DFT results

## KCoSe2 (space group R3m)
HSE06 results
V/N: 21.2 A^3/atom

## La2CoGe (space group No. 160)
PET-OMat-S (machine-learned potential) results
V/N: 29.2 A^3/atom

## KNbO3 (space group P4mm), -1.5% uniaxial strain along [001]
PBEsol results
V/N: 12.7 A^3/atom
experiment: unstrained KNbO3 (P4mm): volume 12.98 Å³/atom (diffraction)

## LiYS2 (space group No. 141)
r2SCAN results
V/N: 20.6 A^3/atom

## LiZrSe2 (space group No. 164)
rev-vdW-DF2 results
V/N: 20.2 A^3/atom

## KTaP2 (space group I-42d)
PBEsol results
V/N: 30.4 A^3/atom

## Ge2Sn5C (space group No. 25)
SOGGA results
V/N: 25.8 A^3/atom

## CoAl2 (space group No. 123)
HSE06 results
V/N: 14.4 A^3/atom

## Mg2ZnP2 (space group P3m1)
PET-MAD-S 1.6 (machine-learned potential) results
V/N: 18.3 A^3/atom

## ordered Mg0.25Zn1.75SO (space group No. 8)
PBEsol results
V/N: 15.2 A^3/atom

## wurtzite AlAs (space group P63mc), at 4 GPa
HSE06 results
V/N: 21.8 A^3/atom
experiment: AlAs (F-43m) at ambient pressure: volume 22.67 Å³/atom (diffraction)

## chalcopyrite ZnGeP2 (space group I-42d), -0.5% biaxial strain in the (110) plane
r2SCAN results
V/N: 19.8 A^3/atom
experiment: unstrained ZnGeP2 (I-42d): volume 20.05 Å³/atom (diffraction)